Calculated properties

Crystal	Symmetry	System	Theory	Atomic volume [A^3/atom]	experimental value
TiTaSi2	Pmm2	-	DFT-PBEsol	14.8	-
rhombohedral Sb	R-3m	at 6 GPa	DFT-PBE	28.1	Sb (R-3m) at ambient pressure: volume = 29.99 Å³/atom (78 K, diffraction)